Simulation summary

Li₇Ag₂As₃ (space group P6₃/mcm)
functional: r2SCAN+rVV10
mean atomic volume: 16.4 Å3/atom

CoCrO₃ (space group R3c)
functional: DFT (r2SCAN)
mean atomic volume: 9.1 Å3/atom

AuHf₁₅O₃₂ (space group P1)
functional: DFT (r2SCAN)
mean atomic volume: 11.6 Å3/atom

Ca₂Zn₂As₂S (space group R3̄m)
functional: r2SCAN+rVV10
mean atomic volume: 21.2 Å3/atom

Cs₄La₇Th₅Ge₁₀Se₁₄ (space group P3m1)
functional: DFT (r2SCAN)
mean atomic volume: 30.9 Å3/atom

KLa₄AlTiTa₄O₂₀ (space group P1̄)
functional: DFT (r2SCAN)
mean atomic volume: 15.3 Å3/atom

Y11W12SbO48 (space group P1)
functional: r2SCAN+U
mean atomic volume: 13.1 Å3/atom

GeTeO5 (space group P21/c)
functional: r2SCAN+rVV10
mean atomic volume: 10.3 Å3/atom

TaW₂MoTcO₁₅ (space group P2₁)
functional: DFT (r2SCAN)
mean atomic volume: 14.4 Å3/atom

GaAl (space group P4/nmm)
functional: revTPSS
mean atomic volume: 16.6 Å3/atom

La2Gd4O9 (space group C2/m)
functional: DFT (r2SCAN)
mean atomic volume: 14.9 Å3/atom

Pt₃Zn (space group R3̄m)
functional: DFT (r2SCAN)
mean atomic volume: 14.8 Å3/atom
expt.: Pt3Zn (Pm-3m): volume = 14.75 Å³/atom (diffraction)

barium zincate (space group Pnma)
functional: DFT (r2SCAN)
mean atomic volume: 15.8 Å3/atom
expt.: BaZnO2 (P3121): volume = 17.00 Å³/atom (diffraction)

ordered Ga₀.₈Al₀.₂N (space group I4̄)
functional: r2SCAN+rVV10
mean atomic volume: 11.1 Å3/atom

GaCrS₃ (space group P3c1)
functional: r2SCAN+rVV10
mean atomic volume: 19.9 Å3/atom

H₂SiCO (space group Cmc2₁)
functional: r2SCAN+rVV10
mean atomic volume: 9.7 Å3/atom

Si₂As₄Se (space group Pnma)
functional: HSE06+D3
mean atomic volume: 23.4 Å3/atom

Sc₅C₂N₂ (space group R3̄m), spin-paired calculation
functional: r2SCAN+rVV10
mean atomic volume: 14.0 Å3/atom

Ti₃Ge₂N₂ (space group P3̄m1)
functional: DFT (r2SCAN)
mean atomic volume: 12.6 Å3/atom

SrBiNiTaO6 (space group Pc)
functional: hybrid DFT (HSE06)
mean atomic volume: 12.8 Å3/atom

Zr₃SnC (space group Pm3̄m)
functional: DFT (r2SCAN)
mean atomic volume: 19.0 Å3/atom

MgHfAs₂ (space group R3̄m)
functional: DFT (r2SCAN)
mean atomic volume: 20.4 Å3/atom

Ba₇Cu₈PtSi₁₆O₄₈ (space group P1)
functional: hybrid DFT (HSE06)
mean atomic volume: 13.9 Å3/atom

MgHfSe₃ (space group Fddd)
functional: r2SCAN+rVV10
mean atomic volume: 23.7 Å3/atom